Formula, Symmetry, Case, lab value, Theory, Remark, Result
spinel Co₂O₄Zn, -, on the r2SCAN+U structure, "Co2O4Zn (Fd-3m): optical gap 2.26 eV (film, optical transmission)", CAM-B3LYP, -, calculated band gap 7.32 eV
hcp Ho, P6₃/mmc, -, bulk modulus 40.2 GPa (hexagonal), optB88-vdW, -, bulk modulus 44 GPa
Ni, Fm-3m, -, "longitudinal speed of sound 5.6 km/s (approximate), transverse speed of sound 3 km/s (polycrystal, 295 K), Debye temperature 472 K (fcc, 0 K, from elastic constants)", revPBE+D3, -, longitudinal speed of sound 6.33 km/s; transverse speed of sound 3.48 km/s; Debye temperature 523 K
tetragonal perovskite O₃PbTi, -, -, volume 12.63 Å³/atom (diffraction), vdW-DF2, it relaxed far from the starting structure, volume 14.9 Å³ per atom
cubic AlAs, -, -, formation enthalpy -116.32 kJ/mol (298.15 K), optB86b-vdW, -, energy of formation -0.52 eV per atom
L12 Fe₃Pt, Pm-3m, -, a = 3.76 Å (cP4), revPBE, -, lattice constant a 3.765 Å
2H-Se₂W, -, -, -, B3LYP, it relaxed far from the starting structure; the highest of several in any direction, LO phonon at Γ 302 cm⁻¹
Ti2AlN, P63/mmc, -, "a = 2.98, c = 13.61 Å (MAX phase)", vdW-DF-cx, -, lattice constant a 2.969 Å; lattice constant c 13.567 Å